Calculated properties

rock salt InN by PW91 → volume 12.9 Å³ per atom [lab value: InN (P63mc): volume = 15.39 Å³/atom (diffraction)]
HfSn3Se2S6 [C2/m, No. 12] by PBE+D3(BJ) → volume 23.2 Å³ per atom
SnSi2Ge3 [P3m1, No. 156] by MACE-MPA-0 (machine-learned potential) → volume 24.1 Å³ per atom
α-quartz GeO2 [P3221] by DFT (PBE) → volume 14.4 Å³ per atom [lab value: volume = 13.53 Å³/atom (diffraction)]